Computed values

At the PET-OMAD-S (machine-learned potential) level, Hf2Ti2AsSb (I4mm, No. 107) shows a volume of 18.3 Å³ per atom. At the r²SCAN level, ordered Cd0.25Zn0.75O (R3m, No. 160) (-0.8% biaxial strain parallel to (11-20)) shows a volume of 12.7 Å³ per atom. According to r²SCAN, GeSiC (P3m1, No. 156) has a volume of 14.0 Å³ per atom. According to MACE-MPA-0 (machine-learned potential), Mg2Pb3S5 (R-3m, No. 166) (-2% [1-100] uniaxial strain) has a volume of 23.1 Å³ per atom. At the GGA-PBEsol level, CsNa2Bi (Pmmn) shows a volume of 39.9 Å³ per atom. At the r²SCAN level, Lu3InC6N12 (R3, No. 146) shows a volume of 14.9 Å³ per atom. At the PET-MAD-S 1.6 (machine-learned potential) level, MgPb3SeTe3 (R3m) shows a volume of 40.6 Å³ per atom. According to PET-OMat-S (machine-learned potential), Ga3Al2AsBi4 (Imm2) has a volume of 31.5 Å³ per atom. At the GGA-PBEsol level, Pd2P (Fm-3m) shows a volume of 15.0 Å³ per atom. At the DFT-LDA level, ordered TaAs1.25P0.75 (P1, No. 1) shows a volume of 16.5 Å³ per atom. According to HSE, fergusonite yttrium niobate (C2/c, No. 15) has a volume of 12.2 Å³ per atom. Measurements on it find a volume of 12.36 Å³/atom (diffraction). According to r²SCAN, Zr4Ta4HgAu3 (I4mm, No. 107) has a volume of 19.4 Å³ per atom. According to HSE, YAlF6 (Fm-3m, No. 225) has a volume of 15.7 Å³ per atom. According to r²SCAN+rVV10, SrGa2S2Se2 (Cccm) has a volume of 25.0 Å³ per atom. At the TPSS level, ordered Na0.5Li0.5S (P-6m2, No. 187) shows a volume of 20.0 Å³ per atom. According to PET-MAD-S 1.6 (machine-learned potential), Ca2Zn5O7 (R3m, No. 160) has a volume of 13.3 Å³ per atom. According to DFT-LDA, ScAgSe2 (R3m, No. 160) has a volume of 22.2 Å³ per atom. According to GGA-PBEsol, Sr2AgSb (R-3m) has a volume of 29.8 Å³ per atom. At the HSE level, HgTl2SnI4 (C2/m, No. 12) shows a volume of 41.6 Å³ per atom. At the HSE level, LiSc2NbO6 (R3, No. 146) shows a volume of 11.6 Å³ per atom. According to r²SCAN, Zn5STe4 (I-4) has a volume of 26.5 Å³ per atom. According to r²SCAN, YSc6AlN8 (Cmmm, No. 65) has a volume of 11.4 Å³ per atom. At the BEEF-vdW level, PbZn3TeSe3 (Pm, No. 6) shows a volume of 28.8 Å³ per atom. At the HISS level, PdAuNiSn2 (P3m1, No. 156) shows a volume of 18.0 Å³ per atom.